First-principles data

Task: estimate the r2SCAN result for Al3SbO7 [R3m].
Answer: C13 89.69 GPa, C33 183.0 GPa, C44 85.97 GPa, Poisson's ratio (Hill) 0.279, v_L (polycrystal) 7.554 km s⁻¹ and transverse elastic wave velocity in the polycrystal 4.181 km s⁻¹

Q: What does PET-MAD-S 1.6+D3(BJ) (machine-learned potential) give for Li5HF4 [R-3m, No. 166]?
A: The arithmetic mean of the Voigt and Reuss shear moduli is 55.01 GPa, the VRH Young's modulus is 129.5 GPa, the C11 is 145.6 GPa, the C12 is 31.29 GPa, the C13 is 25.06 GPa and the C33 is 147.9 GPa.

Task: estimate the rVV10 result for BiSe2 (bismuth diselenide) [P-1, No. 2] (at 1 GPa) (remark: doubtful: the gap is so narrow that the bands may be inverted).
Answer: harmonic mean of the directional hole effective masses 0.253 m0

Task: estimate the PBEsol result for InAl2Sb3 [Imm2, No. 44] (+2.25% shear strain between [010] and [100]).
Answer: lowest zone-center optical phonon frequency (negative if imaginary) 48.22 1/cm

Q: What does MACE-MPA-0 (machine-learned potential) give for Ca2LuSbO6 [C2/m]?
A: The ΔE_f is -2.88 eV per atom.

Q: What does GFN1-xTB (tight binding) give for ordered In0.5Ga0.5P [P3m1, No. 156] (-1.5% biaxial strain in the (0001) plane)?
A: The E(ε) − E(0) is 4.757 meV atom⁻¹ and the half-trace of the in-plane stress tensor (compression negative) is -2.152 GPa.

Q: What does G0W0+BSE give for C4H4O2 [P21, No. 4] (+3% biaxial strain in the (001) plane)?
A: The E_B of the lowest-lying direct exciton is 2.949 eV, the lowest dipole-allowed exciton energy is 5.353 eV and the refractive index at 589 nm including excitonic effects is 1.581.

Q: What does rev-vdW-DF2 give for GeBr2 (germanium(II) bromide) [P63mc, No. 186]?
A: The average electron effective mass is 0.36 m0.

Task: estimate the r2SCAN result for Ni2CuAl [P4/mmm, No. 123].
Answer: calculated band gap 0.00 eV

Task: estimate the SOGGA result for Hf2Nb2C3 [C2/m, No. 12] (remark: doubtful: it includes the strain energy of another functional's geometry).
Answer: ΔE_f -0.83 eV per atom

Task: estimate the HSE06 result for CsMnC3N3 [Fm-3m, No. 225] (-2.25% uniaxial strain along [111]).
Answer: net magnetization 0.12 μB per atom

Task: estimate the r2SCAN result for Lu3O [P63/mcm] (+0.8% biaxial strain in the (10-10) plane).
Answer: unit cell dimension c 5.596 angstrom, density ρ 10.35 g/cm³, average nearest-neighbor distance 2.366 angstrom, shortest Lu nearest-neighbour distance 2.360 angstrom, d_max from Lu to its first coordination shell 2.386 angstrom and ε_⊥ (normal to the (10-10) plane) -0.571 %

Q: What does HSE06 give for BaSrGe2Se4 [P2/m] (on the lattice of BaSrSn2Se4)?
A: The average electron effective mass is 0.25 m0.

Measurements on Ca3GeO (Imma) find an optical gap of 0.8 eV (from a Tauc plot for a direct gap, at room temperature, by diffuse reflectance, on a pressed powder).
Q: What does r2SCAN give for cubic antiperovskite Ca3GeO [Pm-3m, No. 221] (at 2 GPa)?
A: The calculated minimum vertical band gap is 0.202 eV.

Q: What does PBEsol give for Al3Si5N9O [Pbcm, No. 57] (remark: without LO-TO splitting)?
A: The highest Γ-point phonon frequency is 1248 1/cm.

Task: estimate the HSE06 result for GeClBr [C2/m, No. 12] (at 2 GPa).
Answer: calculated band gap 3.11 eV

Q: What does r2SCAN give for Fe3Ir [P63/mmc, No. 194] (-1.5% biaxial strain in the (0001) plane)?
A: The average volume per atom is 10.8 Å^3/atom.

Experimentally, unstrained Cu2CdSnSe4 (I-42m) has a band gap of 0.96 eV.
Task: estimate the SCAN0 result for Cu2CdSnSe4 (copper cadmium tin selenide) [I-4, No. 82] (on the lattice of Cu2ZnSnSe4).
Answer: calculated minimum vertical band gap 1.400 eV

Q: What does mBEEF give for ordered Sn1.5Si1.5N4 [C2, No. 5] (+1.5% uniaxial strain along [001], other dimensions held)?
A: The calculated band gap is 1.67 eV.

Task: estimate the r²SCAN-L result for ordered Fe3Sn0.5Si0.5 [P4/mmm, No. 123] (no spin).
Answer: D(E) averaged from about 0.2 eV below to about 0.2 eV above E_F 2.003 states/eV per atom and energy difference E − E(FM start) 453.0 meV per Fe atom

Measurements on unstrained NiTi (P21/m) find a volume of 13.70 Å³/atom (diffraction).
Task: estimate the EAM (force field) result for NiTi [P31m, No. 157] (+2% uniaxial strain along [0001]) (remark: doubtful).
Answer: average volume per atom 14.3 Å^3/atom

Q: What does PET-MAD-S 1.6 (machine-learned potential) give for K2NaBi [P63/mmc, No. 194]?
A: The arithmetic mean of the Voigt and Reuss shear moduli is 9.92 GPa, the VRH Young's modulus is 23.51 GPa, the C11 is 29.47 GPa, the C12 is 6.64 GPa, the C13 is 4.65 GPa and the C33 is 22.41 GPa.

Task: estimate the PBEsol result for Zr3NbAl2C2 [P3m1, No. 156] (+1% biaxial strain in the (0001) plane).
Answer: D(E) averaged from about 0.2 eV below to about 0.2 eV above E_F 0.378 states/eV per atom, E(ε) − E(0) 2.697 meV atom⁻¹ and half-trace of the in-plane stress tensor (compression negative) 2.633 GPa

Task: estimate the r2SCAN result for Y3Tl [Pm-3m] (+1.5% biaxial strain in the (111) plane, other dimensions held) (remark: without LO-TO splitting).
Answer: highest Γ-point phonon frequency 164 1/cm